MgLaGa (space group P-62m) was studied in SevenNet-0 (machine-learned potential), where its volume equals 25.6 Å³ per atom. Measurements on it find a volume of 25.56 Å³/atom (diffraction). Cs$_{4}$SnO$_{4}$ (space group P$\bar{1}$, No. 2) (in the Rb$_{4}$SnO$_{4}$ lattice) was studied in revPBE, where its calculated band gap equals 2.92 eV. GeSi$_{2}$O$_{6}$ (space group C222, No. 21) (+1.5% [010] uniaxial strain, lateral dimensions fixed) was studied in PBE, where its calculated band gap equals 4.19 eV. Mo$_{2}$V$_{2}$S$_{5}$Se$_{3}$ (space group P3m1, No. 156) was studied in PBE+D3(BJ), where its energy of formation equals -0.88 eV per atom. Within PET-OMAD-S+D3(BJ) (machine-learned potential), Cu2GaAlS4 (space group I-4) (+1.5% biaxial strain in the (001) plane) is found to have a volume of 17.8 Å³ per atom. Ga$_{2}$Al$_{2}$SbAs$_{3}$ (space group Fmm2, No. 42) (at 3 GPa) was studied in GFN1-xTB (tight binding), where its volume equals 22.8 Å³ per atom. Within PBE, hexagonal close-packed Tm (uniaxial [11$\bar{2}$0] strain of -1%) is found to have a density of states within about 0.2 eV of the Fermi level of 11.09 states/eV per atom, a mean Fermi velocity of 0.342 10⁵ m/s, a spin polarisation near the Fermi level of -91.27 % and a largest spin moment on one atom of 1.210 μB. Measurements on unstrained Tm (hexagonal, P63/mmc) find an ordered moment of 7 μB (for Tm, neutron diffraction). V$_{2}$MnCoBi$_{2}$ (space group R3m, No. 160) was studied in PBE, where its density equals 9.920 g/cm³, its mean distance to the nearest neighbour equals 2.499 Å, its lattice constant a equals 4.268 Å, its lattice constant c equals 20.18 Å and its mean distance from the Bi site to its 4 nearest neighbours equals 2.585 Å. Cd$_{4}$HgSe$_{5}$ (space group P3m1, No. 156) (P3m1-ordered, unlike-pair fraction 10%) was studied in r2SCAN, where its density equals 5.966 g/cm³, its mean distance to the nearest neighbour equals 2.662 Å, its lattice constant a equals 4.351 Å and its lattice constant c equals 35.48 Å. In$_{2}$GaP$_{3}$ (space group Imm2, No. 44) (uniaxial [001] strain of -2.4%) was studied in LDA, where its lowest optical phonon at the zone centre (negative if imaginary) equals 67.56 cm⁻¹. Within PET-OMat-S (machine-learned potential), YAlO3 (space group R-3c) (-2.4% uniaxial strain along [0001]) is found to have an energy relative to the unstrained cell of 6.133 meV/atom and a uniaxial stress, positive in tension of -8.106 GPa. Within PBEsol, TiZrC$_{2}$ (space group R$\bar{3}$m, No. 166) is found to have a density of 5.980 g/cm³, a mean distance to the nearest neighbour of 2.234 Å, a lattice constant a of 3.182 Å, a lattice constant c of 30.99 Å and a mean distance from the Ti site to its 6 nearest neighbours of 2.198 Å.